With DFT-r2SCAN, we obtain for a zirconium substitutional on tantalum in K3Ta2BiO9 (P-3m1, #164) (on 1 of 4 sublattice sites) a unit-cell parameter a of 5.769 angstrom, a lattice parameter c of 7.084 angstrom, an average nearest-neighbor distance at the 6-coordinate dopant site of 2.084 angstrom and a volumetric strain based on volume per atom of 2.483 %.
In the lab, LiNbO2 (P63/mmc) shows a = 2.9, c = 10.46 Å (experimental value quoted from earlier work). With DFT-r2SCAN, we obtain for LiNbO2 (P63/mmc) a unit-cell parameter a of 2.903 angstrom and a lattice parameter c of 10.44 angstrom.
Calculations on Ru3PtAl4 (Pmmm) with DFT-r2SCAN yield a unit-cell parameter a of 3.039 angstrom, a cell length b of 4.198 angstrom and a lattice parameter c of 8.421 angstrom.
With DFT-r2SCAN, we obtain for a silver substitutional on iridium in IrGa4Al (I4/mcm, #140) (12.5% Ag-doped) a unit-cell parameter a of 6.436 angstrom, a lattice parameter c of 9.685 angstrom, an average nearest-neighbor distance at the 10-coordinate dopant site of 2.704 angstrom and a volumetric strain based on volume per atom of 0.788 %.
With DFT-PBEsol, we obtain for Ni3Co4Ru (P4/mmm, #123) a unit-cell parameter a of 3.502 angstrom, a lattice parameter c of 6.989 angstrom, a crystal density of 9.939 g/cm^3, a mean nearest-neighbour (NN) spacing of 2.461 angstrom and a Ru–neighbour distance averaged over the 12 closest atoms of 2.486 angstrom.
Calculations on GaAlPSb (P2/m, #10) with DFT-r2SCAN yield a unit-cell parameter a of 7.157 angstrom, a cell length b of 4.121 angstrom, a lattice parameter c of 7.178 angstrom, a crystal density of 4.136 g/cm^3, a mean nearest-neighbour (NN) spacing of 2.463 angstrom and an angle β between the conventional lattice vectors a and c of 108.9 degrees.
Calculations on Ba2IrO6 (Fm-3m, #225) with DFT-r2SCAN yield a unit-cell parameter a of 8.171 angstrom, a crystal density of 6.854 g/cm^3, a mean nearest-neighbour (NN) spacing of 2.094 angstrom and a shortest interatomic distance of 1.865 angstrom.
With DFT-r2SCAN, we obtain for a tin substitutional on arsenic in ordered Sc5Sb1.5As1.5 (P-62m, #189) (on 1 of 6 sublattice sites) a unit-cell parameter a of 8.230 angstrom, a lattice parameter c of 5.855 angstrom, an average nearest-neighbor distance at the 11-coordinate dopant site of 3.092 angstrom and a volumetric strain based on volume per atom of 1.551 %.
Calculations on Zr2Ti3V3N4 (Pm) with DFT-r2SCAN yield a unit-cell parameter a of 5.119 angstrom, a cell length b of 3.003 angstrom and a lattice parameter c of 9.726 angstrom.
With DFT-r2SCAN, we obtain for ZrCu5 (P6/mmm, #191) a unit-cell parameter a of 4.818 angstrom and a lattice parameter c of 4.071 angstrom.
With DFT-PBEsol, we obtain for a nickel substitutional on rhodium in Fe5RhPt2 (I4/mmm, #139) (on 1 of 4 sublattice sites) a unit-cell parameter a of 5.242 angstrom, a lattice parameter c of 7.337 angstrom, an average nearest-neighbor distance at the 12-coordinate dopant site of 2.577 angstrom and a volumetric strain based on volume per atom of -0.820 %.
With DFT-PBEsol, we obtain for La3Cu2Zn7 (C2/m, #12) a unit-cell parameter a of 9.351 angstrom, a cell length b of 5.398 angstrom and a lattice parameter c of 9.212 angstrom.